DFT results

Task: estimate the PBE result for Hf4C3N [Pm-3m].
Answer: isotropic Poisson ratio (VRH) 0.191, vL (polycrystal) 6.283 km s⁻¹, transverse wave speed cT in a polycrystalline solid 3.882 km s⁻¹ and θD from the mean sound velocity 551.9 K

Q: What does PBE give for rock-salt HfC [Fm-3m]?
A: The isotropic Poisson ratio (VRH) is 0.192, the vL (polycrystal) is 6.201 km s⁻¹, the transverse wave speed cT in a polycrystalline solid is 3.828 km s⁻¹ and the θD from the mean sound velocity is 540.4 K.
In the lab, it shows a Poisson's ratio of 0.166 (ceramic) and a Debye temperature of 552 K (NaCl type, from elastic constants).

Q: What does PBE give for face-centered cubic Cu (remark: doubtful)?
A: The isotropic Poisson ratio (VRH) is 0.338 and the vL (polycrystal) is 4.847 km s⁻¹.
Measurements on it find a Poisson's ratio of 0.36 (298 K) and a longitudinal speed of sound of 4760 m/s (298 K, annealed).

Q: What does PBEsol give for cubic BaSnO3 [Pm-3m] (started as Pm-3m)?
A: The isotropic Poisson ratio (VRH) is 0.234, the vL (polycrystal) is 6.238 km s⁻¹, the transverse wave speed cT in a polycrystalline solid is 3.676 km s⁻¹ and the θD from the mean sound velocity is 501.8 K.
When it is measured, the Poisson's ratio is 0.221 (polycrystal, 95% dense, ultrasonic pulse-echo), the longitudinal speed of sound is 6150 m/s, or 6.15 km/s (cubic, single crystal, 298 K), the transverse speed of sound is 3.814 km/s (ceramic, 95% dense, ultrasonic pulse-echo) and the Debye temperature is 497 K (cubic, single crystal, calorimetric).

Task: estimate the PBE result for rock-salt RbH [Fm-3m].
Answer: isotropic Poisson ratio (VRH) 0.196, vL (polycrystal) 2.909 km s⁻¹, transverse wave speed cT in a polycrystalline solid 1.789 km s⁻¹ and θD from the mean sound velocity 194.1 K

Q: What does GFN1-xTB (tight binding) give for zinc-blende BP?
A: The isotropic Poisson ratio (VRH) is 0.175, the empirical Vickers hardness estimate is 20.38 GPa, the vL (polycrystal) is 10.88 km s⁻¹, the transverse wave speed cT in a polycrystalline solid is 6.824 km s⁻¹ and the θD from the mean sound velocity is 978.0 K.
In experiments on it, the Poisson's ratio is 0.15 (polycrystal, derived from nanoindentation modulus and X-ray bulk modulus), the Knoop hardness is 3200 kgf/mm² (100 g load) and the Debye temperature is 985 K.

Q: What does PBE give for cubic CaTiO3 [Pm-3m]?
A: The isotropic Poisson ratio (VRH) is 0.253, the vL (polycrystal) is 9.031 km s⁻¹, the transverse wave speed cT in a polycrystalline solid is 5.190 km s⁻¹ and the θD from the mean sound velocity is 755.9 K.
Experimentally, CaTiO3 (Pnma) has a Debye temperature of 750 K (calorimetric, from low-temperature heat capacity). Experimentally, CaTiO3 (perovskite, Pnma) has a Poisson's ratio of 0.25, a longitudinal speed of sound of 8.84 km/s (isotropic aggregate value) and a transverse speed of sound of 5.07 km/s (isotropic aggregate value).

Task: estimate the r2SCAN result for the cesium mercury selenide Cs2HgSe [Fm-3m].
Answer: isotropic Poisson ratio (VRH) 0.281, vL (polycrystal) 2.166 km s⁻¹, transverse wave speed cT in a polycrystalline solid 1.195 km s⁻¹ and θD from the mean sound velocity 115.7 K

Q: What does PBEsol give for L12 LuAl3 [Pm-3m]?
A: The isotropic Poisson ratio (VRH) is 0.180, the vL (polycrystal) is 5.483 km s⁻¹, the transverse wave speed cT in a polycrystalline solid is 3.425 km s⁻¹ and the θD from the mean sound velocity is 430.1 K.

Task: estimate the rVV10 result for the lead titanium oxide PbTiO3 [Pm-3m] (at 5 GPa).
Answer: isotropic Poisson ratio (VRH) 0.283, vL (polycrystal) 6.388 km s⁻¹, transverse wave speed cT in a polycrystalline solid 3.515 km s⁻¹ and θD from the mean sound velocity 505.9 K
When PbTiO3 (perovskite, P4mm) at ambient pressure is measured, the Poisson's ratio is 0.2 (ceramic, approximate). When PbTiO3 (P4mm) at ambient pressure is measured, the Debye temperature is 337 K (polycrystal, calorimetric, specific heat).

Task: estimate the r2SCAN result for cubic BaTiO3 [Pm-3m].
Answer: isotropic Poisson ratio (VRH) 0.230, vL (polycrystal) 7.472 km s⁻¹, transverse wave speed cT in a polycrystalline solid 4.422 km s⁻¹ and θD from the mean sound velocity 624.4 K
In the lab, BaTiO3 (P4mm) shows a Poisson's ratio of 0.3 (ceramic, poled, 5.55 g/cm3), a longitudinal speed of sound of 5.5 km/s (sample density 5.6 g/cm3) and a transverse speed of sound of 3.03 km/s (293 K, sample density 5.5 g/cm3).

Q: What does PBEsol give for C15 LaPt2 [Fd-3m]?
A: The isotropic Poisson ratio (VRH) is 0.309, the vL (polycrystal) is 4.163 km s⁻¹, the transverse wave speed cT in a polycrystalline solid is 2.188 km s⁻¹ and the θD from the mean sound velocity is 271.4 K.
Experimentally, LaPt2 (Fd-3m) has a Debye temperature of 236 K.

Q: What does PBE give for diamond cubic Si?
A: The isotropic Poisson ratio (VRH) is 0.204, the empirical Vickers hardness estimate is 9.706 GPa, the vL (polycrystal) is 8.702 km s⁻¹, the transverse wave speed cT in a polycrystalline solid is 5.306 km s⁻¹ and the θD from the mean sound velocity is 638.2 K.
In the lab, it shows a Poisson's ratio of 0.23 (polycrystal), a Knoop hardness of 1150 kgf/mm², or 11.28 GPa (cubic, 298 K), a longitudinal speed of sound of 8.4 km/s (298 K), a transverse speed of sound of 5.84 km/s (approximate) and a Debye temperature of 658 K (diamond).

Task: estimate the PBEsol+D3(BJ) result for zinc-blende CdSe.
Answer: isotropic Poisson ratio (VRH) 0.400, vL (polycrystal) 3.585 km s⁻¹, transverse wave speed cT in a polycrystalline solid 1.462 km s⁻¹ and θD from the mean sound velocity 164.1 K
When CdSe (P63mc) is measured, the Poisson's ratio is 0.38 (polycrystal, 295 K, from pulse-echo speeds of sound), the longitudinal speed of sound is 3.68 km/s (polycrystal, 295 K, ultrasonic pulse-echo), the transverse speed of sound is 1.59 km/s and the Debye temperature is 181 K.

Task: estimate the PBE+D3 result for cubic CsPbCl3 [Pm-3m].
Answer: isotropic Poisson ratio (VRH) 0.303, vL (polycrystal) 3.258 km s⁻¹, transverse wave speed cT in a polycrystalline solid 1.731 km s⁻¹ and θD from the mean sound velocity 173.7 K
When it is measured, the Poisson's ratio is 0.373 (cubic perovskite, single crystal, 323 K, isotropic Hill average from single-crystal elastic constants, ultrasonic pulse), the longitudinal speed of sound is 2.594 km/s (cubic perovskite, 323 K, isotropic Hill average from single-crystal constants, pulse ultrasonic elastic constants), the transverse speed of sound is 1.166 km/s (cubic perovskite, 323 K, isotropic Hill average from single-crystal constants, pulse ultrasonic elastic constants) and the Debye temperature is 119 K (cubic perovskite, single crystal, 323 K, from elastic constants, isotropic Hill average from single-crystal elastic constants, ultrasonic pulse).

Q: What does PBEsol give for CsCl-type CsF [Pm-3m]?
A: The isotropic Poisson ratio (VRH) is 0.344.
When CsF (Fm-3m) is measured, the Poisson's ratio is 0.318 (Voigt-Reuss-Hill average of Haussühl's measured elastic constants).

Task: estimate the r2SCAN result for the beryllium carbide Be2C [Fm-3m].
Answer: isotropic Poisson ratio (VRH) 0.079, vL (polycrystal) 14.56 km s⁻¹, transverse wave speed cT in a polycrystalline solid 9.848 km s⁻¹ and θD from the mean sound velocity 1692 K
Experimentally, Be2C (Fm-3m) has a Poisson's ratio of 0.1 (ceramic, 298 K, hot pressed, 92% dense, 90-96% pure).

Q: What does PBE give for antiperovskite Sc3BPb?
A: The isotropic Poisson ratio (VRH) is 0.174, the vL (polycrystal) is 5.420 km s⁻¹, the transverse wave speed cT in a polycrystalline solid is 3.406 km s⁻¹ and the θD from the mean sound velocity is 407.4 K.

Q: What does rev-vdW-DF2 give for B1 ScN?
A: The isotropic Poisson ratio (VRH) is 0.187, the vL (polycrystal) is 9.945 km s⁻¹, the transverse wave speed cT in a polycrystalline solid is 6.170 km s⁻¹ and the θD from the mean sound velocity is 901.5 K.
When it is measured, the Debye temperature is 721 K.

Q: What does LDA give for cubic VFeSb?
A: The isotropic Poisson ratio (VRH) is 0.335, the vL (polycrystal) is 6.112 km s⁻¹, the transverse wave speed cT in a polycrystalline solid is 3.044 km s⁻¹ and the θD from the mean sound velocity is 408.7 K.

Task: estimate the PBE result for the silver copper mercury iodide AgCuHgI4 [P222] (remark: doubtful).
Answer: isotropic Poisson ratio (VRH) 0.301

Q: What does AM05 give for galena (PbS) [Fm-3m]?
A: The isotropic Poisson ratio (VRH) is 0.264, the vL (polycrystal) is 3.673 km s⁻¹, the transverse wave speed cT in a polycrystalline solid is 2.082 km s⁻¹ and the θD from the mean sound velocity is 233.1 K.
When it is measured, the Poisson's ratio is 0.28 (rock salt, ultrasonic sound velocity), the longitudinal speed of sound is 3450 m/s (300 K, ultrasonic pulse-echo), the transverse speed of sound is 1910 m/s (NaCl type) and the Debye temperature is 225 K (cubic NaCl, calorimetric, three-dimensional Debye fit, 50 K to room temperature).

Task: estimate the PBE result for B2 AlCo.
Answer: isotropic Poisson ratio (VRH) 0.247, vL (polycrystal) 7.281 km s⁻¹, transverse wave speed cT in a polycrystalline solid 4.223 km s⁻¹ and θD from the mean sound velocity 616.4 K
When it is measured, the Debye temperature is 630 K (calorimetric, adiabatic low-temperature calorimetry).

Task: estimate the r2SCAN result for cubic Mg2Ge.
Answer: isotropic Poisson ratio (VRH) 0.157, vL (polycrystal) 6.249 km s⁻¹, transverse wave speed cT in a polycrystalline solid 3.987 km s⁻¹ and θD from the mean sound velocity 469.1 K
Experiment gives it a Debye temperature of 488 K.